DFT results

Compound	Space group	Case	Method	Remark	Result	measured
AlGaYN3	Cm	+3% [100] uniaxial strain, lateral dimensions fixed	PBE	without LO-TO splitting	ω_max(Γ) 654 cm-1	-
ordered In0.25Al0.75Sb	R3m	fixed InGa3Sb4 cell	LDA	-	frequency of the lowest Γ-point optical mode (negative values denote imaginary frequencies) 31.48 cm-1	-
Sn2ZrPb3O9	P-3m1	-	PBE	-	cell volume per atom 14 Å³ per atom	-
Bi2SnPb	P3m1	-	PBE	-	cell volume per atom 39 Å³ per atom	-
Ti3C2Si MAX phase	-	-0.75% biaxial strain parallel to (11-20)	PBE	-	cell volume per atom 12 Å³ per atom	unstrained Ti3C2Si (P63/mmc): volume 11.89 Å³/atom (diffraction)
SbBiO4	Cmcm	-	PBEsol	-	electron effective mass 0.63 m_0	-
ordered MoS0.25SeTe0.75	P3m1	+3% biaxial strain parallel to (0001)	HSEsol	doubtful: the step to a band edge, which was taken from another method's bands, may not hold here	calculated VBM–CBM gap 0.0 eV	-
CuAu-I-type PdMn	-	-	PBE	not the ground state	ΔEf -0.2 eV per atom	-
ZrSi2O6	C222	-1.2% biaxial strain in the (001) plane	rigid-ion Morse (force field)	-	energy relative to the unstrained structure 1.377 meV/atom; average of the two in-plane principal stresses (tension taken as positive) -1.033 GPa	-
tungsten trioxide	Cmcm	+2.4% biaxial strain parallel to (010)	vdW-DF-cx	-	electron effective mass 0.32 m_0	unstrained WO3 (P21/c): electron mass 0.9 m_e (298 K, approximate value)
TiBaSb2	I4/mmm	-	PBE	-	ΔEf -0.6 eV per atom	-
AgO2	Fd-3m	-	PBE	-	cell volume per atom 16 Å³ per atom	-